{"compound": "niobium phosphide (NbP)", "space_group": "I4_1md", "method": "PET-OMAD-S (machine-learned potential)", "Voigt–Reuss–Hill shear modulus [GPa]": 92.13, "Young's modulus E in the Hill approximation [GPa]": 235.4, "single-crystal elastic constant C11 [GPa]": 288.3, "single-crystal elastic constant C12 [GPa]": 153.3, "single-crystal elastic constant C13 [GPa]": 121.0, "single-crystal elastic constant C33 [GPa]": 237.2, "experiment": "C11 = 350 GPa (tetragonal non-centrosymmetric, single crystal, 77 K, ultrasound pulse-echo), C33 = 270 GPa (tetragonal non-centrosymmetric, single crystal, 77 K, ultrasound pulse-echo)"}
{"compound": "gamma titanium aluminide", "system": "uniaxial [110] strain of +1%", "method": "LDA", "atomic volume [A^3/atom]": 15.4}
{"compound": "WSi2C3", "space_group": "P3m1", "method": "r²SCAN", "theoretical E_gap [eV]": 0.00}
{"compound": "beryllium (Be)", "space_group": "P6_3/mmc", "system": "1.5 GPa", "method": "PBEsol", "atomic volume [A^3/atom]": 7.8, "experiment": "Be (P63/mmc) at ambient pressure: volume = 8.11 Å³/atom (diffraction)"}
{"compound": "half-Heusler titanium nickel tin", "method": "PW91", "remark": "without LO-TO splitting", "highest phonon wavenumber at q = 0 (without LO–TO splitting) [cm⁻¹]": 243, "experiment": "highest zone-centre phonon = 255 cm⁻¹ (Raman spectroscopy)"}
{"compound": "MgZnSe2", "space_group": "R3m", "method": "PBE0@PBE", "theoretical direct band gap [eV]": 3.375}
{"compound": "AlBN2", "space_group": "P3m1", "method": "PET-OMat-S (machine-learned potential)", "atomic volume [A^3/atom]": 8.4}
{"compound": "potassium peroxide (KO)", "space_group": "P6_3/mmc", "method": "PBEsol", "remark": "without LO-TO splitting", "highest phonon wavenumber at q = 0 (without LO–TO splitting) [cm⁻¹]": 808, "experiment": "KO (Cmce): highest zone-centre phonon = 762 cm⁻¹ (powder, Raman)"}